First-principles data

r2SCAN+D3(BJ) run on WMoTe4 (space group P21/m) finished: V/N = 25.9 Å^3/atom
MACE-MPA-0+D3(BJ) (machine-learned potential) run on Al4GaP5 (space group #8) finished: V/N = 20.2 Å^3/atom
PBE run on Nb (space group Im-3m) finished: V/N = 18.1 Å^3/atom; vs lab value: volume 18.07 Å³/atom (diffraction)
PBEsol run on TiSn2GeO8 (space group #2) finished: V/N = 11.0 Å^3/atom
SevenNet-0 (machine-learned potential) run on ScAlO3 (space group #161) finished: V/N = 10.1 Å^3/atom; vs lab value: ScAlO3 (Pnma): volume 9.30 Å³/atom (293 K, diffraction)
PET-MAD-S 1.6 (machine-learned potential) run on Rb4HCl3 (space group P4/mmm) finished: V/N = 34.8 Å^3/atom
GFN1-xTB (tight binding) run on Al2Ga2PAs3 (space group #38) finished: V/N = 22.5 Å^3/atom
PBE run on rock-salt YBi finished: V/N = 31.7 Å^3/atom
PET-OMat-S (machine-learned potential) run on CrS2 (space group #122) (remark: doubtful: it relaxed to a cell whose proportions differ from the given one's by over 8%) finished: V/N = 24.0 Å^3/atom
LDA run on Y2Ga2AlInN6 (space group #1) finished: V/N = 13.3 Å^3/atom
PET-OMAD-S (machine-learned potential) run on Al2NAs (space group #156) finished: V/N = 15.9 Å^3/atom
rigid-ion Morse (force field) run on GeSi2O6 (space group #5) finished: V/N = 13.7 Å^3/atom
SevenNet-l3i5 (machine-learned potential) run on Ta3NbO10 (space group #8) finished: V/N = 14.2 Å^3/atom
MACE-MPA-0 (machine-learned potential) run on HfZr3O8 (space group #71) finished: V/N = 13.2 Å^3/atom
PBE run on ZrSiS (space group #129) finished: V/N = 17.1 Å^3/atom; vs lab value: volume 16.86 Å³/atom (diffraction)
PBE+D3(BJ)+SOC run on Be4TeSe3 (space group #215) finished: V/N = 18.0 Å^3/atom
LDA run on Nb4C3 (space group #69) finished: V/N = 12.2 Å^3/atom
BLYP run on Ge3N4 (space group #220) finished: V/N = 12.3 Å^3/atom
PET-OMAD-S+D3(BJ) (machine-learned potential) run on WMoS2Se2 (space group #8) finished: V/N = 17.6 Å^3/atom
PBE run on ZrOS (space group P213) finished: V/N = 15.8 Å^3/atom; vs lab value: volume 15.40 Å³/atom (diffraction)
PBE run on antifluorite Na2Se (space group #225) finished: V/N = 26.7 Å^3/atom; vs lab value: volume 26.31 Å³/atom (diffraction)
PET-MAD-S 1.6 (machine-learned potential) run on Th2Cu (space group I4/mcm) finished: V/N = 25.6 Å^3/atom; vs lab value: volume 26.00 Å³/atom (diffraction)
r2SCAN run on Hf2TiNiSi4 (space group #6) finished: V/N = 15.6 Å^3/atom
r2SCAN run on B3 MgTe finished: V/N = 33.7 Å^3/atom; vs lab value: MgTe (P63mc): volume 33.00 Å³/atom (diffraction)
MACE-MPA-0 (machine-learned potential) run on cubic HfO2 finished: V/N = 10.9 Å^3/atom; vs lab value: volume 11.15 Å³/atom (diffraction)
PBE+D3 run on BiSb3Se3Te3 (space group Cm) finished: V/N = 31.1 Å^3/atom
PBEsol run on FeB (space group Cmcm) finished: V/N = 7.7 Å^3/atom; vs lab value: FeB (Pnma): volume 8.23 Å³/atom (300 K, diffraction)
PBE run on CoPtNi (space group #44) finished: V/N = 12.6 Å^3/atom
PBEsol run on PtNiSiGe (space group #99) finished: V/N = 13.6 Å^3/atom
MACE-MPA-0 (machine-learned potential) run on AgAu7Zn8 (space group #221) finished: V/N = 16.1 Å^3/atom
PBEsol run on InAl3O6 (space group #146) finished: V/N = 9.5 Å^3/atom
PBEsol run on ZrV2Si6 (space group C222) finished: V/N = 13.9 Å^3/atom